First-principles data

| Formula | Space group | System | Functional | Remark | Volume [Å³ per atom] | expt. |
|---|---|---|---|---|---|---|
| Ti3MoC4 | R-3m | - | HSE | - | 10 | - |
| Ga8P2As4BiSb | I-42m | - | GGA-PBEsol | - | 24 | - |
| FeSn2 | I4/mcm | -2.4% biaxial strain in the (001) plane | SCAN+rVV10 | doubtful | 18 | unstrained FeSn2 (I4/mcm): volume 18.97 Å³/atom (diffraction) |
| B1 In3 P4 | Amm2, no. 38 | - | WC | - | 22 | - |
| Cr1 Pt6 V1 | P4/mmm, no. 123 | - | GGA-PBEsol | - | 14 | - |
| Mg1 Pb1 Se4 Zn2 | I4̄2m, no. 121 | - | HSE | - | 28 | - |
| LuGa2 | P6/mmm | - | mBEEF | - | 19 | - |
| tetragonal Mo₅Si₃ | I4/mcm, no. 140 | at p = 6 GPa | GGA-PBEsol | - | 14 | Mo5Si3 (I4/mcm) at ambient pressure: volume 14.17 Å³/atom (diffraction) |
| Ag2 V1 | Immm, no. 71 | - | r²SCAN | not the ground state; doubtful | 16 | - |
| Ge3 Hf3 O18 Y4 | Cm, no. 8 | - | GGA-PBEsol | - | 12 | - |
| C₄H₆N₂S₂Ge | Pmmn, no. 59 | - | r2SCAN+D3(BJ) | - | 13 | - |
| SrGaTaO5 | C2/c | - | HSE | - | 14 | - |